InGa2AlSb4 (space group I-42m) / sX-LDA / calculated band gap: 0.71 eV
orthorhombic lanthanum lutetium oxide, +1% (001) biaxial strain / ωB97X / calculated smallest direct gap: 11.38 eV [measured: LaLuO3 (Pnma): optical gap 5.6 eV (at an unstated temperature, on a single crystal)]
RbKMgH4 (space group I4mm), at 5 GPa / DFT (LDA) / calculated smallest direct gap: 3.400 eV
tetragonal Al2AgCu5 (space group P4/mmm, No. 123) / PET-OMat-S (machine-learned potential) / energy of formation: -0.13 eV per atom
trigonal Sc2InAlN4 (space group P3m1, No. 156), at 4 gigapascals / DFT-r2SCAN (remark: doubtful: the cell's symmetry or starting geometry may have kept it from a lower structure) / lattice constant a: 3.434 Å / lattice constant c: 10.46 Å / density: 4.471 g/cm³ / mean distance to the nearest neighbour: 2.012 Å / shortest distance from In to its first shell of neighbours: 2.104 Å / longest distance from In to its first shell of neighbours: 2.186 Å
L12 Ni3Ge, ε_[111] = -0.8%, uniaxial / DFT-HSE06 (remark: without LO-TO splitting) / top optical phonon: 302 cm⁻¹
orthorhombic La2CuSi (space group Pmm2, No. 25), lattice parameters set to La2CuAl values / DFT-HSE06 / density of states within about 0.2 eV of the Fermi level: 0.548 states/eV per atom / mean Fermi velocity: 3.018 10⁵ m/s
rhombohedral InWN3 (space group R3c, No. 161), lattice parameters set to YWN3 values / DFT-r2SCAN / calculated band gap: 1.60 eV
rhombohedral Hf2Cu3Ga (space group R-3m, No. 166) / DFT-r2SCAN / volume: 15.1 Å³ per atom
tetragonal Ca2LaY (space group P4mm, No. 99) / HISS / calculated band gap: 0.00 eV
CsCl-type RhIn (space group Pm-3m, No. 221), -2% (001) biaxial strain / SevenNet-0 (machine-learned potential) (remark: without LO-TO splitting) / top optical phonon: 162 cm⁻¹
orthorhombic Na2AgCl3 (space group Immm, No. 71) / DFT-PBEsol / energy of formation: -1.37 eV per atom
tetragonal Ba3In2O6 (space group I4/mmm, No. 139) / r²SCAN+D3(BJ)-ATM / mean electronic relative permittivity: 4.239 / long-wavelength refractive index (mean over directions): 2.059
trigonal TiGeS2Se2 (space group P-3m1, No. 164) / r²SCAN+rVV10 (remark: without LO-TO splitting) / top optical phonon: 370 cm⁻¹
orthorhombic La2Mn3CoGe4 (space group C222, No. 21) / HSEsol / net moment: 1.37 μB per atom
monoclinic NaAuBaTeSe (space group P2, No. 3) / DFT-r2SCAN / mean distance from Se to its nearest neighbour: 2.433 Å / mean distance from Te to its nearest neighbour: 2.584 Å